Computed values

- double perovskite La₂CoRuO₆: r²SCAN+U calculated minimum direct band gap 0.44 eV
- Nb₂V₂O₇F₅ (P1): r²SCAN+rVV10 calculated minimum direct band gap 1.19 eV
- Gd₂SnS₅ (Pbam): PBE calculated minimum direct band gap 0.14 eV
- RbLiMoO4 (Cc): HSE06 calculated minimum direct band gap 6.16 eV
- BeB₂CN₄ (I4̄): HSE06 calculated minimum direct band gap 5.28 eV
- monoclinic Lu₄Al₂O₉: HSE06 calculated minimum direct band gap 5.76 eV, theoretical density 7.64 g/cm3, ΔE vs. competing phases 30 meV atom⁻¹
- AgMnCl₃ (Pm3̄m): r²SCAN+U+rVV10 calculated minimum direct band gap 1.77 eV
- GdLuCu₂Se₄ (P2/m): r²SCAN+rVV10 calculated minimum direct band gap 1.50 eV
- K₂PdCl₄ (C2/m): HSE06 calculated minimum direct band gap 3.32 eV [expt.: K2PdCl4 (P4/mmm): optical gap = 1.83 eV (single crystal, 8 K, optical absorption)]
- CsSnF₅ (P4/mmm): PBE0 calculated minimum direct band gap 7.91 eV, theoretical density 3.80 g/cm3, ΔE vs. competing phases -40 meV atom⁻¹
- Mn₂ZrSe₄ (Cmmm): r²SCAN calculated minimum direct band gap 1.06 eV
- Li4Sr3Ge2N6 (C2/m): HSE06 calculated minimum direct band gap 3.63 eV
- LaVO3 (Pnma): HSE06 calculated minimum direct band gap 2.65 eV
- chalcopyrite BeGeAs₂: HSE06 calculated minimum direct band gap 1.69 eV, theoretical density 4.87 g/cm3
- LuO(OH) (P-421m): HSE06 calculated minimum direct band gap 6.52 eV, theoretical density 8.67 g/cm3
- Ag₂GeS₃ (Cmc2₁): r²SCAN calculated minimum direct band gap 1.14 eV [expt.: smallest direct gap = 2.13 eV (powder, UV-vis diffuse reflectance)]
- Na2CdSiS4 (Pmn21): HSE06 calculated minimum direct band gap 3.18 eV, theoretical density 2.66 g/cm3, ΔE vs. competing phases 27 meV atom⁻¹
- Eu₃(PO₄)₂ (R3̄m): HSE06 calculated minimum direct band gap 3.18 eV
- Mg3Zr2Cl2F12 (C2/m): HSE06 calculated minimum direct band gap 5.83 eV
- KLiMnO₃ (C2/m): r²SCAN+U calculated minimum direct band gap 2.67 eV
- RhI₂Br (C2/m): HSE06 calculated minimum direct band gap 2.13 eV
- ZnAlPS (R3): r²SCAN calculated minimum direct band gap 3.02 eV
- Li₃Nd₂ErSe₂S₄ (P3̄m1): HSE06 (remark: 4f levels left out) calculated minimum direct band gap 3.20 eV, calculated SOC-corrected band gap 2.13 eV
- MgScAlO₄ (R3m): r²SCAN calculated minimum direct band gap 5.14 eV